DFT results

4H hexagonal silver, under uniaxial strain of -2.4% in the [11-20] direction | TM | volume 17 Å³ per atom [measured: unstrained Ag (P63/mmc): volume 18.04 Å³/atom (diffraction)]
Mg2S3Te2Zn3 (R3m, rhombohedral), under uniaxial strain of -1% in the [1-100] direction | PET-OMat-S (machine-learned potential) | volume 25 Å³ per atom
potassium sodium titanium fluoride KNaTiF6 (P312, trigonal) | SevenNet-0 (machine-learned potential) | volume 17 Å³ per atom
titanium tantalum vanadium germanide TiTaV2Ge2 (P4mm, tetragonal) | r2SCAN meta-GGA | volume 15 Å³ per atom
lanthanum yttrium iron silicide La2YFe3Si6 (C2/m, monoclinic) | r2SCAN meta-GGA | volume 17 Å³ per atom
Mo-W compound Mo5W (P4/mmm, tetragonal) | HSE06 hybrid DFT | volume 15 Å³ per atom
AsGaS4 (I-4, tetragonal) | DFT (PBEsol) | volume 23 Å³ per atom
Mg-Hf-Ir-Al compound MgHfIrAl (F-43m, cubic) | DFT (PBEsol) | volume 16 Å³ per atom
Zr-Ir-Zn-In compound ZrIrZnIn (F-43m, cubic) | SCAN | volume 17 Å³ per atom
barium calcium selenide Ba2CaSe3 (P-3m1, trigonal) | PET-OMAD-S (machine-learned potential) | volume 32 Å³ per atom
lanthanum yttrium copper oxide La2YCu3O6 (C2/m, monoclinic) | DFT (PBEsol) | volume 17 Å³ per atom
Cd2Hg3STe4 (Cm, monoclinic) | DFT (PBEsol) | volume 32 Å³ per atom
ordered K0.2Na0.8I (R-3m, rhombohedral) | DFT (PBEsol) | volume 35 Å³ per atom
BaAlGaTe4 (P-42m) | r2SCAN meta-GGA | volume 36 Å³ per atom
SnPdTe3S (Cm) | rev-vdW-DF2 | volume 26 Å³ per atom
C4Ge2PbSi5 (P3m1, trigonal) | LAK | volume 15 Å³ per atom
PoS3Sr4 (Pm-3m, cubic) | r2SCAN meta-GGA | volume 31 Å³ per atom
FeCu4S4 (I-42m) | r2SCAN+rVV10 | volume 16 Å³ per atom
Ba-Rh-Cu compound BaRh2Cu3 (P6/mmm, hexagonal) | DFT (PBEsol) | volume 16 Å³ per atom
CuNiGe3O8 (Cm), -0.75% biaxial strain in the (100) plane | HSE06 hybrid DFT | volume 10 Å³ per atom
yttrium scandium oxide YScO2 (R-3m, rhombohedral) | DFT-LDA | volume 16 Å³ per atom
NaAu (sodium auride) (Fm-3m, cubic) | DFT (PBEsol) | volume 25 Å³ per atom
chalcopyrite magnesium silicon arsenide | WC | volume 24 Å³ per atom
V2Mn3Al (Cmmm), -0.8% uniaxial strain along [100] | r2SCAN meta-GGA (remark: doubtful) | volume 14 Å³ per atom
tantalum chromium carbide TaCrC (P3m1, trigonal) | r2SCAN meta-GGA | volume 12 Å³ per atom
Sr-Ir-Cd compound Sr2IrCd (Cm, monoclinic) | vdW-DF3-opt2 | volume 34 Å³ per atom
calcium silver phosphide CaAg4P2 (Cmmm, orthorhombic), at a pressure of 10 GPa | r2SCAN meta-GGA | volume 17 Å³ per atom
NiAs-type cobalt monoantimonide | DFT (PBEsol) | volume 16 Å³ per atom [measured: volume 16.79 Å³/atom (diffraction)]
Ti-Zr-Cu compound TiZrCu (I4mm, tetragonal) | r2SCAN meta-GGA | volume 17 Å³ per atom
cesium yttrium thallium sulfide CsY2TlS4 (P-6m2, hexagonal) | MACE-MPA-0 (machine-learned potential) | volume 28 Å³ per atom
Cr3ReFe2Al2 (Fmmm) | DFT (PBEsol) | volume 12 Å³ per atom
Bi3O2S3 (I4/mmm, tetragonal) | HSE06+D3(BJ) | volume 20 Å³ per atom [measured: volume 20.31 Å³/atom (diffraction)]